Experimentally, CdSe0.4Te0.6 (alloy) has a band gap of 1.32 eV (minimum of gap versus composition). Within mTASK, Cd<sub>5</sub>Se<sub>2</sub>Te<sub>3</sub> (space group R3m) is found to have a calculated bandgap energy of 1.58 eV.

Within LMBJ, ZnSrOTe (space group P6<sub>3</sub>mc) (+1.5% biaxial strain parallel to (10-10), zero out-of-plane strain) is found to have a calculated bandgap energy of 3.15 eV.

Experiment gives unstrained GaN (2H, P63mc) a band gap of 3.39 eV (direct). wurtzite GaN (space group P63mc) (+1.2% uniaxial strain along [1-100]) was studied in PBEsol+D3, where its calculated bandgap energy equals 1.88 eV.

TlK<sub>2</sub>RbBr<sub>4</sub> (space group P2/m) was studied in HSE06 hybrid DFT, where its calculated bandgap energy equals 4.68 eV.

Within r2SCAN meta-GGA, SnCoCuAu (space group P3m1) (at p = 15 GPa) is found to have a calculated bandgap energy of 0.00 eV.

Within DFT-LDA, In2B3N2Sb3 (space group Imm2) is found to have a calculated bandgap energy of 0.00 eV.

In the lab, unstrained MgSe (zinc blende, F-43m) shows a band gap of 4.05 eV (300 K). Within DD-r2SCANH, rock-salt MgSe (space group Fm-3m) (-4.5% uniaxial strain along [111], other dimensions held) is found to have a calculated bandgap energy of 3.13 eV.

Within HSE06 hybrid DFT, La2Pd3 (space group Immm) is found to have a calculated bandgap energy of 0.00 eV.

HgAu<sub>2</sub>SiS<sub>2</sub>Se<sub>2</sub> (space group Fmm2) was studied in DFT (PBEsol), where its calculated bandgap energy equals 0.00 eV.

Experimentally, KTaO3 (Pm-3m) has a band gap of 3.5 eV (n-type). KTaO3 (space group Pm-3m) (-2.4% uniaxial strain along [001]) was studied in PBEsol0, where its calculated bandgap energy equals 4.21 eV.

ScRh2CuB (space group P4/mmm) was studied in MS0 (remark: doubtful: the cell isn't fully relaxed), where its calculated bandgap energy equals 0.00 eV.

double perovskite TaAlSr<sub>2</sub>O<sub>6</sub> (space group Fm-3m) (at p = 2 GPa) was studied in HSE06 hybrid DFT, where its calculated bandgap energy equals 5.23 eV.

Within TASK, Cd2Zn3Se5 (space group R3m) is found to have a calculated bandgap energy of 2.19 eV.

Within evGW0@r2SCAN, NaIO<sub>3</sub> (space group Pmn2<sub>1</sub>) is found to have a calculated bandgap energy of 3.82 eV.

Sc2TaNbGe2 (space group P-4m2) was studied in HSE06 hybrid DFT, where its calculated bandgap energy equals 0.00 eV.

Ti2SSeTe2 (space group P3m1) was studied in HSE06 hybrid DFT, where its calculated bandgap energy equals 0.00 eV.

MgZn2SSe2 (space group Cmc21) was studied in HSE06 hybrid DFT, where its calculated bandgap energy equals 3.15 eV.

InZnTiNb (space group P4mm) (cell parameters taken from HfTiZnIn) was studied in HSE06 hybrid DFT, where its calculated bandgap energy equals 0.00 eV.

Experiment gives HfBaN2 (P4/nmm) a band gap of 2.17 eV (polycrystal, optical absorption edge). Within HSE06 hybrid DFT, HfBaN<sub>2</sub> (space group P4/nmm) (remark: doubtful: the pseudopotential, basis or grid may have caused an error) is found to have a calculated bandgap energy of 2.02 eV.

Within HSE12, Pt<sub>3</sub>Mg<sub>2</sub>Ca (space group P4/mmm) is found to have a calculated bandgap energy of 0.00 eV.

Within r2SCAN+SOC, RaLi<sub>2</sub>GeSe<sub>4</sub> (space group I-42m) is found to have a calculated bandgap energy of 1.86 eV.

Experimentally, ZnGa2GeN4 (alloy, P63mc) has a band gap of 3.02 eV. Within DD-r2SCANH+SOC, ZnGa2GeN4 (space group I-42m) is found to have a calculated bandgap energy of 3.43 eV.

Within MVS, La3YSc4Sb4 (space group I4mm) is found to have a calculated bandgap energy of 0.00 eV.

PbBiO2F (space group P21/m) (+0.75% uniaxial strain along [001]) was studied in DD-r2SCANH, where its calculated bandgap energy equals 4.02 eV.

Within HSE12s+SOC, Co<sub>3</sub>Ta<sub>4</sub> (space group P6/mmm) is found to have a calculated bandgap energy of 0.00 eV.

Within HSE06@PBE, BeLiP (space group P4/nmm) (+1.5% [001] uniaxial strain, lateral dimensions fixed) is found to have a calculated bandgap energy of 1.86 eV.

In experiments on unstrained BiCuS2 (Pnma), the band gap is 1.65 eV (approximate value). emplectite (BiCuS<sub>2</sub>) (uniaxial [001] strain of -0.8%) was studied in sX-LDA, where its calculated bandgap energy equals 1.29 eV.

Within HISS+SOC, MgAsO<sub>3</sub> (space group R-3) is found to have a calculated bandgap energy of 3.73 eV.

Co<sub>2</sub>LiGe (space group Fm-3m) was studied in AM05, where its calculated bandgap energy equals 0.00 eV.

VTaHf<sub>2</sub>S<sub>4</sub>Se<sub>4</sub> (space group C2/m) was studied in rMGGAC, where its calculated bandgap energy equals 0.00 eV.

NbZrC (space group P-62m) (cell parameters taken from ZrWC) was studied in SCAN+rVV10, where its calculated bandgap energy equals 0.00 eV.

V<sub>2</sub>Se (space group P4/nmm) was studied in vdW-DF3-opt1, where its calculated bandgap energy equals 0.00 eV.